DFT results

## xenotime holmium phosphate
rev-vdW-DF2 results
heat of formation: -3.2 eV/atom
experiment: formation enthalpy -1972 kJ/mol (powder, 298.15 K, oxide-melt solution calorimetry)

## BaTi4O9 (Pmmn)
PBE+D3 results
ion-clamped dielectric constant: 5.69

## vacancy-ordered double perovskite rubidium hexabromotellurate
r²SCANh results
cell volume per atom: 36 A^3/atom

## Ga₄Se₇Sn (Pc)
rev-vdW-DF2 results
cell volume per atom: 27 A^3/atom
experiment: volume 26.25 Å³/atom (293 K, diffraction)

## Pd₃Si (Pnma)
DFT-r2SCAN results
cohesive energy: 4.84 eV/atom

## YbB6 (Pm-3m)
vdW-DF-cx results
cell length a: 4.111 Å
experiment: a = 4.14 Å (cubic)

## beta-RuP4 (P-1), on the r2SCAN structure
DFT-HSE06 results
calculated electronic band gap: 1.9 eV
experiment: band gap 0.64 eV (h, triclinic, powder, 400 to 550 K, thermal gap, twice the resistivity activation energy, resistivity vs temperature)

## cobalt(II) fluoride (P4₂/mnm)
revTPSS results
calculated Eg^dir: 1.59 eV

## Se₅Th₂ (Pbcn)
r²SCAN0 results
calculated Eg^dir: 2.40 eV

## Cu₆La₄MnS₁₀ (P1̄)
revTPSS results
cell volume per atom: 19 A^3/atom
experiment: volume 19.36 Å³/atom (diffraction)

## Mn3B4 (Immm)
revPBE results
cell length a: 2.964 Å
lattice constant b: 3.004 Å
lattice parameter c: 12.726 Å
experiment: a = 2.96, b = 3.032, c = 12.86 Å (diffraction, on the paper's own axes)

## langasite-type STGS
B3LYP results
cell length a: 8.413 Å
lattice parameter c: 5.113 Å
experiment: a = 8.293, c = 5.078 Å (diffraction)